Calculated properties

Formula; Space group; System; Method; Remark; Result; experiment
ScIn2N3 (scandium indium nitride); Cmc21, #36; +0.5% [001] uniaxial strain; DFT (PBEsol); -; volume per atom 15.3 Å³/atom; -
SrIn2Si2 (strontium indium silicide); I4/mmm, #139; -; r2SCAN meta-GGA; -; volume per atom 24.5 Å³/atom; -
tetragonal diruthenium trisilicide; -; (001) biaxial strain, ε = +0.75%; DFT (PBEsol); -; average electron effective mass 1.49 m_0; unstrained Ru2Si3 (orthorhombic, Pbcn): electron mass 3.9 m_e (derived from temperature dependence of transport, Hall mobility and Seebeck)
Cs2TlFeF6; Fm-3m; -; DFT (PBEsol); -; max. atomic spin moment ms 4.322 Bohr magnetons; -
ordered TiHg0.5Cd0.5; Fm-3m, #225; -; MACE-MPA-0 (machine-learned potential); without LO-TO splitting; highest phonon wavenumber at q = 0 (without LO–TO splitting) 172 1/cm; -
CaHfAg7Hg3; Pm; -; DFT (PBE); -; volume per atom 20.4 Å³/atom; -
ordered ZnSe0.5Te0.5; R3m, #160; +3% [0001] uniaxial strain; DFT (PBEsol); -; "strain energy Es 5.926 meV/atom; longitudinal stress in uniaxial tension (+) or compression (−) 2.615 GPa"; -
BaPbHfZrO6; Pmmm, #47; -2% [010] uniaxial strain; DFT (PBEsol); -; "strain energy Es 4.062 meV/atom; longitudinal stress in uniaxial tension (+) or compression (−) -4.547 GPa"; -
ordered ReS0.5Se1.5; -; 2D form, fixed W2SSe3 cell; DFT-LDA; -; near-Fermi-level density of states (DOS, window half-width ≈ 0.2 eV) 0.348 states/eV per atom; -
ordered CoGa0.5Al0.5; P4/mmm, #123; +2% [110] uniaxial strain; PET-OMat-S (machine-learned potential); -; volume per atom 11.9 Å³/atom; -
YLu2ScO6 (yttrium lutetium scandium oxide); R3, #146; (11-20) biaxial strain, ε = +1%; HSE06 hybrid DFT; -; calculated smallest direct gap 5.894 eV; -
ordered CdSe0.5Te0.5; P-4m2, #115; (001) biaxial strain, ε = -1.6%; PET-OMAD-S+D3(BJ) (machine-learned potential); -; volume per atom 29.8 Å³/atom; -
BaAu2PbO4; C2/m; -1.5% biaxial strain in the (001) plane; MACE-MPA-0 (machine-learned potential); -; volume per atom 19.8 Å³/atom; -
TiTaSiGe; Pmmm; -2% biaxial strain in the (001) plane; DFT (PBEsol); -; "near-Fermi-level density of states (DOS, window half-width ≈ 0.2 eV) 0.479 states/eV per atom; strain energy Es 8.005 meV/atom; mean biaxial stress (tension positive) -3.871 GPa"; -
rock-salt gallium(III) antimonide; -; -; DFT (PBEsol); -; heat of formation 0.01 eV atom⁻¹; GaSb (F-43m): formation enthalpy -41.8 kJ/mol (298 K)
RuNi3Si4 (ruthenium nickel silicide); Pm, #6; -; DFT-LDA; -; near-Fermi-level density of states (DOS, window half-width ≈ 0.2 eV) 0.230 states/eV per atom; -
ordered Zr0.25Ti0.75O2; C222, #21; under +1.2% shear between [100] and [010]; DFT (PBEsol); doubtful: the cells may differ in a second way, such as a distortion that only some of them made, so their differences needn't come from the stated change; average electron effective mass 0.67 m_0; -
intermetallic CoAu2Cu3; P2/m, #10; (001) biaxial strain, ε = -0.5%; EAM (force field); -; volume per atom 13.4 Å³/atom; -
W2MoGeSi5; Fmm2, #42; (001) biaxial strain, ε = +2.4%; DFT-LDA; -; "d_max from Ge to its first coordination shell 2.692 angstrom; lattice strain Δd/d0 of the (001) planes -0.812 %"; -
ordered Sn2.25Ge0.75O4; C222, #21; -; WC; -; calculated smallest direct gap 1.418 eV; -
Zr2GeSiO8; I-4; +1% biaxial strain in the (100) plane; PET-OMat-S+D3(BJ) (machine-learned potential); -; "strain energy Es 2.217 meV/atom; mean biaxial stress (tension positive) 3.385 GPa"; -
InAgTe2; P-421m; +3% biaxial strain in the (100) plane; MACE-MPA-0 (machine-learned potential); -; volume per atom 30.4 Å³/atom; unstrained InAgTe2 (I-42d): volume 33.02 Å³/atom (diffraction)
Zr3C (zirconium carbide); P6322, #182; -; DFT (PBE); -; volume per atom 19.1 Å³/atom; -
CdHgI4; P-4m2; -; PET-MAD-S 1.6+D3(BJ) (machine-learned potential); -; bulk modulus K 14 GPa; -
RbNaO (rubidium sodium oxide); P4/nmm, #129; -; DFT (PBEsol); -; "a 4.573 angstrom; c-axis lattice parameter 6.404 angstrom; ρ 3.086 g/cm3; ⟨dNN⟩ 2.336 angstrom; shortest Na–neighbor distance in the first coordination shell 2.127 angstrom; d_max from Na to its first coordination shell 2.127 angstrom"; -
CsRbMnH6; F-43m; -; DFT (PBE); -; heat of formation -0.11 eV atom⁻¹; -
NaScHf2O6 (sodium scandium hafnium oxide); Pmm2, #25; under 4.5 GPa; DFT (PBEsol); -; average electron effective mass 0.75 m_0; -
Ga2AlP3 (gallium aluminum phosphide); P3m1, #156; (0001) biaxial strain, ε = +1.2%; DFT (PBEsol); -; volume per atom 20.6 Å³/atom; -
La2NCl3; Ibam, #72; (001) biaxial strain, ε = +0.5%; DFT (PBEsol); -; "d_max from Cl to its first coordination shell 3.761 angstrom; lattice strain Δd/d0 of the (001) planes -0.247 %"; -
CdPbSSe; R3m, #160; fixed CdHgSSe cell; DFT (PBEsol); -; "⟨dNN⟩ 2.504 angstrom; average distance from the Pb site to its 4 nearest neighbors 2.696 angstrom"; -
Fe3GaO6 (iron gallium oxide); R3, #146; -; MACE-MPA-0 (machine-learned potential); -; softest optical mode frequency at q = 0 (negative if unstable) 136.8 1/cm; -
Bi3AsSeTe5; Cm, #8; -; PET-OMAD-S (machine-learned potential); -; bulk modulus K 37 GPa; -